At the optB88-vdW level, WSSe (P-3m1) (-0.75% uniaxial strain along [11-20]) shows a calculated E_gap of 0.8 eV. As measured, WSSe (P3m1) has an optical gap of 1.84 eV (film, 1 layer, photoluminescence band centre).

At the LDA level, a 2D sheet of ordered TiS1.5Se0.5 shows a CBM depth below vacuum of 6.1 eV.

According to r2SCAN, HfSiO4 (Fmmm) (-2.4% uniaxial strain along [010], other dimensions held) has an average nearest-neighbor distance of 1.706 Å, a minimum first-shell coordination distance d_min of Hf of 1.895 Å and a d_max from Hf to its first coordination shell of 1.923 Å.

According to PBEsol, w-boron nitride has a calculated lowest direct band-gap energy E_dir of 8.262 eV. Experimentally, BN (hexagonal (layered), P63/mmc) has a smallest direct gap of 6.42 eV (film, 300 K, photocurrent excitation spectroscopy).

According to rev-vdW-DF2, SnWS3Se (P3m1, no. 156) has a ρ_calc of 6.241 g cm⁻³, an average nearest-neighbor distance of 2.523 Å, a lattice parameter a of 3.502 Å, a unit-cell parameter c of 11.96 Å and an average W-site bond length (6 nearest neighbors) of 2.524 Å.

At the GW (G₀W₀@PBE) level, CsCl-type cesium bromide shows a calculated lowest direct band-gap energy E_dir of 6.596 eV. In experiments on CsBr (Pm-3m), the band gap is 7.3 eV.

According to PET-OMAD-S (machine-learned potential), CsPbBr3 (I4/mcm) has a ΔHf of -1.4 eV atom⁻¹.

At the LDA level, TiWGe2Si2 (C2, no. 5) (remark: doubtful: it includes the strain energy of another functional's geometry) shows a ΔHf of -0.3 eV atom⁻¹.

According to PBEsol+D3(BJ), calcium sulfate (CaSO4) (F-43m, no. 216) (-1% [111] uniaxial strain) has an energy relative to the unstrained structure of 0.125 meV atom⁻¹ and an applied uniaxial stress (σ > 0 for tension) of -0.155 GPa.

At the r2SCAN level, Pb2TiRuO6 (Pmm2, no. 25) (under biaxial strain of +1.6% in the (001) plane, other dimensions fixed) (remark: doubtful: the k-mesh, or the interpolation on it, may be too coarse) shows a mean density of states in a window of roughly ±0.2 eV centred on EF of 0.136 states/eV per atom and a near-EF spin polarization of -81.89 %.

At the PBEsol level, ZrNbCl6 (Fm-3m, no. 225) shows a calculated E_gap of 0.0 eV.

According to r2SCAN, Hf2VC3 (P2_1/m, no. 11) has a ρ_calc of 10.91 g cm⁻³, an average nearest-neighbor distance of 2.189 Å, a lattice parameter a of 5.489 Å, a length of lattice vector b of 3.175 Å, a unit-cell parameter c of 7.753 Å and a lattice angle β of the conventional cell of 90.10 degrees.

At the SevenNet-0 (machine-learned potential) level, LaSiGeTaO8 (I-4m2, no. 119) shows a G_Hill of 30.60 GPa, a modulus of elasticity (Hill average) of 86.37 GPa, a C11 of 262.7 GPa, a C12 of 71.70 GPa, a C13 of 110.0 GPa and a C33 of 392.4 GPa.

According to Tersoff (force field), ordered Ge0.25Si0.75 (Fmm2, no. 42) (-0.5% [001] uniaxial strain) (remark: without LO-TO splitting) has a maximum zone-center phonon frequency (no LO-TO splitting) of 551 cm⁻¹. In experiments on Ge0.25Si0.75 (diamond-type random alloy, Fd-3m), the highest zone-centre phonon is 502 cm⁻¹ (film, 300 K, Raman scattering).

At the PBE level, zinc-blende gallium nitride (under an applied pressure of 8 GPa) shows a calculated E_gap of 2.1 eV. As measured, GaN (zincblende, F-43m) at ambient pressure has a band gap of 3.24 eV (300 K, direct).

According to PW91, GaAlNAs (Pmm2, no. 25) (+0.75% [100] uniaxial strain) has a calculated E_gap of 0.0 eV.